Simulation summary

## Co$_8$Fe (#139)
r2SCAN meta-GGA results
B$_0$: 205 GPa

## Ca$_2$SrN$_2$ (#73)
r2SCAN+U results
B$_0$: 65 GPa

## TlRhO$_4$H$_2$ (#4)
r2SCAN+rVV10 results
B$_0$: 152 GPa

## Y2Ni2O7 (Fd-3m)
r2SCAN meta-GGA results
B$_0$: 207 GPa

## Cu$_4$VZr (#216)
r2SCAN meta-GGA results
B$_0$: 146 GPa

## zinc-blende BeS (#216)
r2SCAN meta-GGA results
B$_0$: 97 GPa
experimental value: bulk modulus = 105 GPa

## Bi$_{10}$As$_{14}$O$_{35}$ (#1)
r2SCAN meta-GGA results
B$_0$: 24 GPa

## Sc2Mg2Ag (I4/mmm)
r2SCAN+rVV10 results
B$_0$: 58 GPa

## Hf$_7$Sc$_3$C$_9$ (#166)
r2SCAN meta-GGA results
B$_0$: 197 GPa

## Hf$_{12}$NiBe$_{11}$HgCs$_2$Te$_{12}$ (#1)
r2SCAN+rVV10 results
B$_0$: 39 GPa

## ZnNi$_3$Si$_4$As (#15)
r2SCAN meta-GGA results
B$_0$: 148 GPa

## In$_3$O$_4$ (#227)
DFT (PBEsol) results
B$_0$: 135 GPa

## SnMg$_2$Te$_4$ (#82)
r2SCAN+rVV10 results
B$_0$: 28 GPa

## Sn$_6$CrGe$_6$Te$_{13}$ (#1)
r2SCAN meta-GGA results
B$_0$: 23 GPa

## AlY$_3$O$_6$ (#36)
r2SCAN+rVV10 results
B$_0$: 157 GPa

## Zr$_8$Hf$_7$PbO$_{32}$ (#121)
r2SCAN meta-GGA results
B$_0$: 178 GPa